First-principles data

Q: What does HSEsol give for orthorhombic Hf2CN (Pmma) (lattice fixed to that of Nb2CN)?
A: The calculated band-gap energy is 0.0 eV.

Q: What does DFT-HSE06 give for trigonal Zn3Cd3S2Se4 (P3m1) (+0.8% [1-100] uniaxial strain)?
A: The calculated band-gap energy is 1.8 eV.

Q: What does DFT-HSE06 give for monoclinic ZnMg2O3 (C2/c)?
A: The calculated band-gap energy is 4.5 eV.

Task: estimate the PBEsol+SOC result for tetragonal Ru3Ta2Lu (P4/mmm).
Answer: calculated band-gap energy 0.0 eV

Q: What does N12-SX give for monoclinic Zn3Mg3S2Te3Se (Cm)?
A: The calculated band-gap energy is 2.6 eV.

Task: estimate the r2SCAN+SOC result for tetragonal SnAuCu (I4/mmm) ((001) biaxial strain, ε = +0.5%).
Answer: calculated band-gap energy 0.0 eV

Task: estimate the r2SCAN50 result for monoclinic ZnNa2GeSe4 (Pc).
Answer: calculated band-gap energy 5.0 eV

Q: What does HSE06+D3(BJ) give for triclinic HfSe2Br2 (P-1)?
A: The calculated band-gap energy is 2.2 eV.

Q: What does DFT (LDA) give for orthorhombic V2ScN3 (Immm) (lattice fixed to that of ScTi2N3)?
A: The calculated band-gap energy is 0.0 eV.

Q: What does DFT (LDA) give for Li2AlIrO4 (P2/m) (+1% biaxial strain in the (100) plane)?
A: The calculated band-gap energy is 1.2 eV.

Q: What does GW (G₀W₀@HSE06) give for hexagonal ordered In1.5Al0.5O3 (P-6m2)?
A: The calculated band-gap energy is 3.4 eV.

Q: What does DFT-HSE06 give for SrAg2Y (Fm-3m)?
A: The calculated band-gap energy is 0.0 eV.

Task: estimate the SCAN result for cubic ZnO2 (zinc dioxide) (Pa-3) ((001) biaxial strain, ε = -4.5%).
Answer: calculated band-gap energy 2.7 eV
In the lab, ZnO2 (Pa-3) shows a band gap of 4.5 eV (nanostructure, optical measurement).

Q: What does DD-r2SCANH give for SrBrCl (F-43m)?
A: The calculated band-gap energy is 7.4 eV.

Task: estimate the HISS result for Mn6InGaC2 (Fm-3m) (-2% uniaxial strain along [001]).
Answer: calculated band-gap energy 0.0 eV

Q: What does RS-DDH+SOC give for monoclinic Sn2CaK2S4 (C2/m)?
A: The calculated band-gap energy is 1.9 eV.

Task: estimate the HISS result for Zr2WS2Se4 (P3m1).
Answer: calculated band-gap energy 0.0 eV

Task: estimate the DFT-PBEsol result for triclinic Zn2HgBeMg2Te4S2 (P1).
Answer: calculated band-gap energy 1.2 eV

Task: estimate the optB88-vdW result for cubic RuNb3 (Pm-3n).
Answer: calculated band-gap energy 0.0 eV

Q: What does DFT-HSE06 give for cubic ordered HgTe0.25S0.75 (P-43m)?
A: The calculated band-gap energy is 0.2 eV.

Task: estimate the DFT (LDA) result for monoclinic Cd2SbAsS4Br2 (Cm).
Answer: calculated band-gap energy 1.3 eV

Task: estimate the HSE12s result for tetragonal scheelite lutetium orthoniobate.
Answer: calculated band-gap energy 5.6 eV

Task: estimate the MS0 result for tetragonal CoSc4 (I4/m) ((100) biaxial strain, ε = +0.5%).
Answer: calculated band-gap energy 0.0 eV

Q: What does DFT-HSE06 give for monoclinic GaB3P4 (Cm)?
A: The calculated band-gap energy is 1.1 eV.

Q: What does DFT-HSE06 give for tetragonal ZnYAsO (P4/nmm) (lattice fixed to that of LaZnAsO)?
A: The calculated band-gap energy is 1.7 eV.
Experimentally, unstrained ZnYAsO (P4/nmm) has a band gap of 1.9 eV (optical).

Task: estimate the DFT-HSE06 result for BiFeO3 (R-3c).
Answer: calculated band-gap energy 2.1 eV

Q: What does evGW0@r2SCAN give for tetragonal CdKAs (P4/nmm)?
A: The calculated band-gap energy is 0.9 eV.

Task: estimate the HISS result for orthorhombic TiHf2CN2 (Imm2).
Answer: calculated band-gap energy 0.0 eV

Task: estimate the r2SCAN+D3(BJ) result for WHf2S5Te (P3m1).
Answer: calculated band-gap energy 0.0 eV

Q: What does r2SCAN+D3(BJ) give for orthorhombic GaInS3 (Cmc21) ((010) biaxial strain, ε = +1.5%)?
A: The calculated band-gap energy is 2.1 eV.
In the lab, unstrained GaInS3 (P61) shows a band gap of 2.73 eV (imaging spectroscopic ellipsometry).

Task: estimate the DFT-HSE06 result for orthorhombic MoHf2 (Cmcm) (+2% [010] uniaxial strain).
Answer: calculated band-gap energy 0.0 eV

Task: estimate the DFT-HSE06 result for orthorhombic Al5CuTi2 (Cmmm).
Answer: calculated band-gap energy 0.0 eV